First-principles data

DFT-HSE06 gives MnNiSeS3 in Cm a magnetic moment of 0.45 μB per atom.

DFT (LDA) predicts that BiAsTe3 in R3m has a formation energy of -0.10 eV per atom.

AM05 predicts that Nb2Ru in I4/mmm has a reflectance at 589 nm of 62.51 %, a refractive index at 589 nm of 4.542, an extinction coefficient at 589 nm of 4.213, a refractive index at 193 nm of 0.925 and an extinction coefficient at 193 nm of 2.947.

rev-vdW-DF2 predicts that PbSiC2 in Pmm2 (at 1 GPa) (remark: doubtful) has a mean Fermi velocity of 7.155 10⁵ m/s.

DFT-r2SCAN predicts that VNbWRu3 in P4mm (+0.8% biaxial strain in the (001) plane) has a volume of 14.8 Å³ per atom.

r2SCAN+D3(BJ) predicts that Al2STe2 in C2/m has a hole mass (harmonic mean over directions) of 0.501 m_e.

r2SCANh predicts that orthorhombic barium disilicide in Pnma (+2.4% biaxial strain in the (100) plane) has a calculated smallest direct gap of 1.493 eV. In the lab, BaSi2 (Pnma) shows a smallest direct gap of 1.39 eV (film, 500 nm, 295 K, direct absorption edge from photocurrent spectrum).

DFT-r2SCAN gives ordered Mg3PdAl0.5Ga0.5 in Pmm2 (-0.5% uniaxial strain along [010]) (remark: doubtful) an energy relative to the unstrained cell of 0.191 meV/atom.

DFT-HSE06 gives BaHgZn2 in R3m (remark: without LO-TO splitting) a highest zone-center phonon of 148 cm⁻¹.

Stillinger-Weber (force field) predicts that Cd5Zn2Se7 in R3m has a bulk modulus of 57 GPa.

DFT-r2SCAN gives Zr3Ni3Ge2Si in P-62m a density of 7.508 g/cm³, a mean distance to the nearest neighbour of 2.541 Å, a lattice constant a of 6.461 Å, a lattice constant c of 3.813 Å and a mean distance from the Ni site to its 12 nearest neighbours of 2.765 Å.

DFT-r2SCAN gives KSnH in P21/m (remark: without LO-TO splitting) a highest zone-center phonon of 1516 cm⁻¹.

HISS predicts that LaY2O4 in Cmcm (-1.5% biaxial strain in the (001) plane) has a volume of 14.4 Å³ per atom.

r2SCAN+D3(BJ)-ATM gives YRu3AlSn in P63/mmc (+3.6% biaxial strain in the (0001) plane) a density of states within about 0.4 eV of the Fermi level of 1.036 states/eV per atom, an energy relative to the unstrained cell of 35.83 meV/atom and a mean in-plane stress, positive in tension of 8.206 GPa.

DFT (LDA) gives indium bismuthide in P4/nmm (-2% uniaxial strain along [110]) a calculated band gap of 0.00 eV.

DFT-PBEsol predicts that LuGaSn2 in P4/nmm has a lowest optical phonon at the zone centre (negative if imaginary) of 33.69 cm⁻¹.

DFT-HSE06 predicts that In6WO12 in R-3 (-1.5% biaxial strain in the (11-20) plane) has a volume of 12.1 Å³ per atom. Experiment gives unstrained In6WO12 (R-3) a volume of 12.19 Å³/atom (diffraction).

DFT-PBEsol predicts that BaAgBi in P63/mmc has an elastic constant C44 of 23.45 GPa, a Poisson's ratio (Hill average) of 0.241, a longitudinal speed of sound in a polycrystal of 3.041 km/s, a transverse speed of sound in a polycrystal of 1.776 km/s and an elastic Debye temperature of 184.9 K. In the lab, it shows a Debye temperature of 173 K (single crystal, calorimetric, low-temperature Cp/T fit with T^3 and T^5 terms).

DFT-PBEsol gives ordered Sn0.5GeSi1.5N4 in Cc a volume of 12.1 Å³ per atom.

DFT-HSE06 gives NdPd2Sn2 in I4/mmm (remark: doubtful: the cell isn't fully relaxed) a calculated band gap of 0.00 eV.

DFT-PBEsol predicts that LiScPb2O6 in R3 has an electron effective mass of 0.41 electron masses.

DFT-r2SCAN predicts that 36H-silicon carbide (-0.75% biaxial strain in the (0001) plane) has an energy relative to the unstrained cell of 2.307 meV/atom and a mean in-plane stress, positive in tension of -4.840 GPa.

PET-OMat-S (machine-learned potential) predicts that CsTcF6 in R-3m (-3% biaxial strain in the (0001) plane) has a volume of 19.2 Å³ per atom.

DFT-r2SCAN predicts that Fe2Co2Ni5Au3 in Cm has a magnetic moment of 1.16 μB per atom.